Computed values

AlIn2Ga3P6 in Cm / PET-MAD-S 1.6 (machine-learned potential) / formation enthalpy: -0.48 eV atom⁻¹
spinel magnesium indium oxide / SevenNet-l3i5 (machine-learned potential) / volume per atom: 13.3 Å^3/atom
orthorhombic Sr2Ge in Pnma, (110) surface, 6.6 Å film / PBE+D3(BJ) / work function: 1.16 eV
Sc2GaAlN4 (11-20) in P3m1, 6.6 Å slab / PBE (remark: doubtful: it includes the strain energy of another functional's geometry) / surface energy γ: 1.50 J/m^2
ordered Hg0.5Zn0.5O (110) in Cmmm, 12.2 Å slab / PBE / work function: 5.68 eV
zinc-blende aluminum nitride / B3LYP / theoretical energy gap: 5.25 eV [expt.: band gap = 5.34 eV (zinc blende, indirect)]
ordered In0.5Al0.5Bi (010) in Amm2, 6.0 Å slab / PBE+D3(BJ) (remark: doubtful) / N(E) within ~0.2 eV of E_F: 0.451 states/eV per atom
alpha-quartz silica in P3221 / HSE06@PBE / theoretical minimum vertical band gap: 8.091 eV [expt.: SiO2 (P42/mnm): optical gap = 8.75 eV (single crystal, 290 K, optical absorption threshold)]
thortveitite-type cadmium pyroarsenate (110), 5.5 Å slab / PBE+D3 (remark: doubtful: the cell's symmetry or starting geometry may have kept it from a lower structure) / ionisation energy: 7.48 eV
Ti5ZrN6 in P-3m1, B substituting for N (site 3 of 3), 5.56% B / r2SCAN / N(E) within ~0.4 eV of E_F: 0.376 states/eV per atom
MgO (magnesium oxide) in Fm-3m, neutral interstitial hydrogen atom, magnesium-rich, 54 atoms/cell / PBEsol / formation energy: 3.73 eV
ordered Mg0.2Zn0.8O in Cm / r2SCAN+rVV10 (remark: doubtful: it includes the strain energy of another functional's geometry) / formation enthalpy: -1.94 eV atom⁻¹
Mg2Zn3O5 in Cm, Ag substituting for Zn (site 3 of 3), 1 in 9 / LDA / total spin magnetic moment of the cell: 0.999 μB / maximum atom-resolved spin moment: 0.286 μB
MnNiTi2O6 in R3 / PBEsol+U (remark: not the ground state) / maximum atom-resolved spin moment: 4.643 μB
MgCuAl2 in Cmcm, cobalt substituting for copper, substitution level 1/8 / PBEsol / N(E) within ~0.4 eV of E_F: 0.315 states/eV per atom
B2 ScAg (110), 4.8 Å slab / revPBE / N(E) within ~0.2 eV of E_F: 1.230 states/eV per atom
In3P2As (11-20) in P3m1, 4.2 Å slab / PBE / CBM depth below vacuum: 3.64 eV
HfSn3Zr4S16 in C2/m / rev-vdW-DF2 / volume per atom: 22.8 Å^3/atom
SrMgO4 in P21/c / MACE-MPA-0 (machine-learned potential) / formation enthalpy: -1.90 eV atom⁻¹
alpha-aluminum (110), 5.7 Å slab / SevenNet-0 (machine-learned potential) / surface energy γ: 0.73 J/m^2 [expt.: Al (Fm-3m): mean surface energy = 1.14 J/m² (at 23-32% of melting temperature, possibly oxidized surface, void annealing)]
Au5Cd8 in I-43m / PBE+D3(BJ) (remark: doubtful) / N(E) within ~0.4 eV of E_F: 0.215 states/eV per atom
Sr2Co2O5 in P4/mmm, neutral strontium monovacancy, 36 atoms per supercell / SCAN (remark: doubtful) / N(E) within ~0.4 eV of E_F: 0.370 states/eV per atom / spin polarization around the Fermi energy: -75.17 %
eta2-AlCu in C2/m / LDA / volume per atom: 13.2 Å^3/atom [expt.: volume = 14.03 Å³/atom (diffraction)]
Pb2SSe in P3m1, (11-20) surface, 8.4 Å film / HSE06 / theoretical energy gap: 1.33 eV [expt.: bulk PbS0.5Se0.5 (alloy, Fm-3m): band gap = 0.33 eV (300 K)]